First-principles data

[PBE] CNb2O2Ta (space group Cm), +0.5% [010] uniaxial strain: mean atomic volume = 11.4 A^3/atom
[PBEsol] ClFeO3Sr2 (space group P4/nmm), magnetic moments reversed on every other (100) plane: density = 4.856 g/cm³, mean nearest-neighbour (NN) spacing = 2.243 angstrom
[PBE] rock salt lithium chloride (space group Fm-3m), +3% equibiaxial strain in (110) (remark: doubtful): hole effective mass (harmonic mean over directions) = 1.161 m₀
[MACE-MPA-0 (machine-learned potential)] In2N5Sc2Y (space group R-3m), -0.5% equibiaxial strain in (0001): mean atomic volume = 12.6 A^3/atom
[rev-vdW-DF2] C6GeSi3 (space group R3m), at 1.5 gigapascals: lattice parameter a = 2.808 angstrom, c lattice constant = 44.13 angstrom, density = 3.786 g/cm³, mean nearest-neighbour (NN) spacing = 1.741 angstrom, shortest bond length from Si to its first coordination sphere = 1.815 angstrom, longest center-to-vertex distance in the Si coordination polyhedron = 2.379 angstrom
[PBEsol] EuNb2O6 (space group P4/mmm), +2% [001] uniaxial strain: magnetization M = 0.74 μB per atom
[PW91] thallium monotelluride (TlTe) (space group I4/mcm) (remark: doubtful): DOS near E_F (about ±0.4 eV) = 0.252 states/eV per atom
[PBEsol] In2GaBSb4 (space group Pm): mean atomic volume = 28.2 A^3/atom
[PBE] CrN2Ta (space group P-6m2), constrained to the TaVN2 lattice: magnetization M = 0.20 μB per atom
[PBEsol] Sn2GePb (space group Pmm2), +2.4% shear strain between [010] and [001]: DOS near E_F (about ±0.2 eV) = 0.148 states/eV per atom, energy relative to the unstrained structure = 1.578 meV/atom, shear stress = 0.625 GPa
[RPBE] InN3ScY (space group Cmmm): effective mass of electrons = 0.11 m₀
[PET-OMat-S (machine-learned potential)] cubic potassium hexafluorosilicate (space group Fm-3m), -1.6% [001] uniaxial strain: mean atomic volume = 15.6 A^3/atom [experimental value: unstrained K2SiF6 (Fm-3m): volume 14.99 Å³/atom (diffraction)]
[LDA] NiO8SnV2 (space group C2/m): calculated energy gap = 0.98 eV
[LDA] cesium chloride (CsCl) (space group Pm-3m), ε_biax = -4.5% in the (110) plane, all other strains zero (remark: without LO-TO splitting): maximum zone-center phonon frequency (no LO-TO splitting) = 161 cm^-1 [experimental value: CsCl (Pm-3m): highest zone-centre phonon 101 cm⁻¹ (film, far-infrared transmission)]
[r2SCAN] HfIrSi (space group P-62m): E_form = -1.13 eV per atom
[PBEsol] barium titanate (BaTiO3) (space group Amm2), ε_biax = +2% in the (100) plane, all other strains zero: mean nearest-neighbour (NN) spacing = 2.062 angstrom, shortest bond length from O to its first coordination sphere = 1.846 angstrom, longest center-to-vertex distance in the O coordination polyhedron = 1.994 angstrom
[PET-OMAD-S (machine-learned potential)] AlAs2In5Sb4 (space group P3m1): bulk modulus = 46 GPa
[PBEsol] Se8VWZr2, isolated sheet, constrained to the Zr2VWS8 lattice: E_vac − E_F = 5.01 eV
[LDA] S5Se3Zr4, isolated sheet: hole effective mass (harmonic mean over directions) = 0.201 m₀
[SCAN] theta-tantalum nitride (space group P-6m2) (remark: doubtful: it includes the strain energy of another functional's geometry): E_form = -1.29 eV per atom [experimental value: TaN (hexagonal): formation enthalpy -252.5 kJ/mol]
[AM05] NiMoAl10 (space group P312): DOS near E_F (about ±0.4 eV) = 0.489 states/eV per atom
[PBE+D3(BJ)] rock salt sodium chloride (space group Fm-3m): calculated direct gap E_g,dir = 5.266 eV [experimental value: band gap 8.75 eV (rock salt, mostly low-temperature values)]
[PBE] hexagonal zinc telluride (space group P6_3mc): modulus of rigidity (Hill average) = 21.91 GPa, Hill-averaged Young's modulus = 56.17 GPa, C11 = 74.36 GPa, C12 = 31.00 GPa, C13 = 22.06 GPa [experimental value: ZnTe (F-43m): shear modulus 23.4 GPa, Young's modulus 61 GPa (literature aggregate value)]
[revPBE] AlIn3O6 (space group R3) (remark: doubtful): hole effective mass (harmonic mean over directions) = 1.722 m₀